* rhombohedral GaInSSe (R3m), 2D sheet, number of layers: 2: PBE+D3(BJ) cleavage energy E_cl 0.31 J m⁻²
* KInS2 (R-3m), (11-20) surface, 3.9 Å film: PBE CBM depth below vacuum 2.72 eV
* Sc2SeTe2, neutral v_{Se} defect in a sheet, supercell of 35 atoms: HSE03 (remark: doubtful) ionization potential 4.55 eV
* fluorite-type SrCl2 (Fm-3m), neutral H interstitial, 24-atom cell, Sr-rich: PBE+D3(BJ) (remark: doubtful: it includes the strain energy of another functional's geometry) formation energy 2.15 eV
* IrPtSi2 (Pmn21), Ge substituting for Si (site 1 of 2), 1 in 16: PBE substitutional energy 0.66 eV
* rhombohedral Ge7Si (R3): LDA formation energy 0.14 eV per atom
* rhombohedral SbScSeTe2 (R3m), 2D sheet, 1-layer: LDA theoretical VBM–CBM gap 0.85 eV
* tetragonal CdSe2Zn (P-4m2): GLLB-SC theoretical VBM–CBM gap 1.52 eV [measured: CdSe2Zn (alloy, F-43m): band gap = 2.1 eV (experimental value quoted from Adachi's 2009 compilation)]
* tetragonal Al2CuIr(110) slab (P4/mmm), slab thickness = 12.6 Å: PBEsol surface formation energy 1.61 J m⁻²
* HfPtSe3Te (Pm): r2SCAN density of states N(E) averaged over approximately E_F ± 0.2 eV 0.104 states/eV per atom
* hexagonal MoSe4W (P-6m2), neutral v_{Se} defect (next to 3 Mo), 24-atom simulation cell, with respect to the elemental phases: PBE+D3(BJ) formation energy 3.18 eV
* CsKPbO3 (P21/m): PBEsol (remark: doubtful: the cell and its end members may not have kept one structure) energy of mixing ΔE_mix (reference states: Cs2PbO3 and K2PbO3, both in space group Cmcm) -19.75 meV atom⁻¹
* trigonal GaIn2P3 (P3m1), Si_{P} defect (site 5 of 6), Si doping level: 16.7%: HSE06 (remark: doubtful) total spin magnetic moment of the cell 0.010 μB, maximum local spin moment 0.003 μB
* trigonal CLaLi3Se (P3m1): PBEsol average electron effective mass 0.70 m0
* D019 Fe3Ga(0001) slab (P63/mmc), slab thickness = 4.1 Å: PW91 (remark: doubtful: it includes the strain energy of another functional's geometry) surface formation energy 1.91 J m⁻²
* cubic K8SSe3 (Pm-3m): r2SCAN B_0 18 GPa